| crystal | space group | system | theory | result | measured |
|---|---|---|---|---|---|
| HfZrSi2O8 | I-4m2, No. 119 | neutral missing oxygen atom (site 1 of 2), 36-atom supercell | PBEsol | calculated largest gap near E_F 2.823 eV; calculated gap between the highest occupied and lowest unoccupied levels 2.823 eV | - |
| ScInSi2O7 | C2, No. 5 | - | r2SCAN | calculated largest gap near E_F 4.309 eV; calculated gap between the highest occupied and lowest unoccupied levels 4.309 eV | - |
| GeSb2Te4 | - | Si substituting for Sb (site 2 of 2) in a sheet, 25% Si | PBE | calculated largest gap near E_F 0.381 eV; calculated gap between the highest occupied and lowest unoccupied levels 0.000 eV | - |
| InGaAl2O6 | Cm, No. 8 | nitrogen replacing oxygen (next to 2 Al, 1 Ga and 1 In), 1 in every 18 substituted | HSE06@PBE | calculated largest gap near E_F 2.212 eV; calculated gap between the highest occupied and lowest unoccupied levels 1.948 eV; net magnetic moment of the simulation cell (spin only) 1 μB; highest spin magnetic moment among all atomic sites 0.231 μB | - |
| Cd2SeTe | P3m1, No. 156 | - | HSE06 | calculated largest gap near E_F 1.301 eV; calculated gap between the highest occupied and lowest unoccupied levels 1.301 eV | - |
| Cu2CaO2 | I41/amd, No. 141 | nitrogen replacing oxygen, with 25% nitrogen | r2SCAN | calculated largest gap near E_F 1.322 eV; calculated gap between the highest occupied and lowest unoccupied levels 0.000 eV | - |
| orthorhombic BaSi2 | Pnma | - | HSE03 | calculated largest gap near E_F 1.141 eV; calculated gap between the highest occupied and lowest unoccupied levels 1.141 eV | band gap 1.3 eV |
| Ba2ScTaO6 | P4/mmm, No. 123 | - | HSE06 | calculated largest gap near E_F 2.420 eV; calculated gap between the highest occupied and lowest unoccupied levels 2.420 eV | Ba2ScTaO6 (Fm-3m): band gap 4.66 eV (powder, diffuse reflectance) |
| ilmenite-type LN | R-3, No. 148 | lead replacing lithium, 1 in every 8 substituted | HSE06@PBE | calculated largest gap near E_F 3.186 eV; calculated gap between the highest occupied and lowest unoccupied levels 0.810 eV; net magnetic moment of the simulation cell (spin only) 0.999 μB; highest spin magnetic moment among all atomic sites 0.327 μB | undoped LiNbO3 (trigonal, R3c): band gap 4.2 eV (single crystal) |
| magnesium silicide | Fm-3m, No. 225 | antimony replacing magnesium, 1 in every 32 substituted | PBE+D3(BJ) | calculated largest gap near E_F 0.206 eV; calculated gap between the highest occupied and lowest unoccupied levels 0.000 eV | undoped Mg2Si (antifluorite, Fm-3m): band gap 0.77 eV (0 K) |
| SnSiO4 | P2, No. 3 | - | PBEsol0 | calculated largest gap near E_F 4.676 eV; calculated gap between the highest occupied and lowest unoccupied levels 4.676 eV | - |
| Mg2Hg3STe4 | Cm | neutral S-on-Te antisite (site 2 of 4), 30-atom cell | r2SCAN | calculated largest gap near E_F 0.518 eV; calculated gap between the highest occupied and lowest unoccupied levels 0.518 eV | - |